{"formula": "beta-Si3N4", "sg": "P63/m", "case": "(0001) facet, film 4.3 angstroms in thickness", "xc": "LDA", "average nearest-neighbor distance ⟨dNN⟩ [Å]": 1.662, "extent of the slab's atomic coordinates along the surface normal [Å]": 3.580, "closest atom–atom distance [Å]": 1.607}
{"formula": "SnPtSe4", "sg": "P-3m1", "case": "neutral tin antisite on the selenium site (next to 3 Pt), supercell size: 24 atoms", "xc": "r²SCAN", "D(E) averaged from about 0.4 eV below to about 0.4 eV above EF [states/eV per atom]": 0.264}
{"formula": "HfZrO4", "sg": "Pc", "xc": "r²SCAN", "length of lattice vector a [Å]": 5.125, "unit cell dimension b [Å]": 5.194, "cell length c [Å]": 5.299, "conventional-cell β [deg]": 99.41}
{"formula": "MnP-type IrSi", "case": "(001) facet, film 9.4 angstroms in thickness", "xc": "PBEsol", "work function [eV]": 4.81, "observed": "IrSi (Pnma): work function 5.08 eV (photoemission in UHV)"}
{"formula": "MnHg2S3", "sg": "I-4m2", "xc": "r²SCAN", "largest local spin magnetic moment μ_spin [μ_B]": 4.029}
{"formula": "TaTiSi2", "sg": "R-3m", "xc": "PBE", "D(E) averaged from about 0.4 eV below to about 0.4 eV above EF [states/eV per atom]": 0.548}
{"formula": "Ga3AlN4", "sg": "P3m1", "case": "arsenic on the nitrogen site (site 3 of 4), 1 out of 16", "xc": "PBE", "calculated largest gap near EF [eV]": 0.631, "calculated HOMO-LUMO energy gap ΔEHL [eV]": 0.631, "observed": "Al0.25Ga0.75N (alloy, amorphous): optical gap 4.1 eV (film, from transmission cutoff near 300 nm, UV-visible transmission)"}
{"formula": "Cd2ZnCuGe2O8", "sg": "Pm", "xc": "PBEsol", "formation energy [eV atom⁻¹]": -1.32}
{"formula": "ZrTiS4", "sg": "P-3m1", "case": "neutral hydrogen interstitial, 24 atoms per supercell, pure elements as reference", "xc": "rVV10", "remark": "doubtful: it includes the strain energy of another functional's geometry", "ΔEf [eV]": 0.28}
{"formula": "Ge11Si", "sg": "P1", "case": "In substituting for Ge (site 3 of 11), 1 in 22", "xc": "PET-MAD-S 1.6 (machine-learned potential)", "substitution energy E_sub [eV]": 0.39}
{"formula": "SrCaTi2O6", "sg": "I-42m", "xc": "PBEsol", "V/N [Å3/atom]": 11.4}
{"formula": "K", "sg": "Im-3m", "case": "(111) surface, 16.8 Å film", "xc": "r²SCAN", "calculated band-gap energy [eV]": 0.00, "observed": "bulk K (Im-3m): band gap 0 eV (a metal, no gap)"}